- trigonal Al₂Cd₂Te₅ (space group P3̄m1, No. 164): HSE06+D3(BJ) calculated energy band gap 0.64 eV
- tetragonal ordered Ba₂Ir₂GaSi₀.₅Ge₀.₅ (space group I4mm, No. 107): r2SCAN+SOC calculated energy band gap 0.00 eV
- Ba2Ga3Al4Ge (space group P-4m2), +4.5% biaxial strain in the (001) plane: HSE03 calculated energy band gap 0.00 eV
- SrAg2BiF8 (space group P-1): vdW-DF-cx calculated energy band gap 0.00 eV
- orthorhombic NiCo₃Mn₄ (space group Amm2, No. 38): HSE calculated energy band gap 0.00 eV
- tetragonal ordered In₀.₈Ga₀.₂As (space group I4̄, No. 82): HSE calculated energy band gap 0.52 eV [observed: In0.8Ga0.2As (alloy, zinc blende, F-43m): band gap 0.52 eV (film, 300 K, photoluminescence)]
- GeCl3 (space group R-3): HSE06+D3 calculated energy band gap 4.88 eV
- triclinic C₁₄H₃₀Cl₂N₄O₈ (space group P1, No. 1), under 2 GPa: rVV10 calculated energy band gap 4.42 eV
- triclinic ordered AlTe₀.₂₅Se₀.₂₅S₀.₅ (space group P1, No. 1): PBEsol0 calculated energy band gap 2.66 eV
- orthorhombic ordered Cd₀.₆Mg₀.₄Se (space group Imm2, No. 44): WC calculated energy band gap 1.05 eV
- monoclinic SnTiCa₂PN₃ (space group Pm, No. 6): HSEsol calculated energy band gap 0.77 eV
- monoclinic Rb₂Si₂Se₅ (space group C2/c, No. 15), -3.6% (001) biaxial strain, out-of-plane dimension fixed: HSE calculated energy band gap 3.58 eV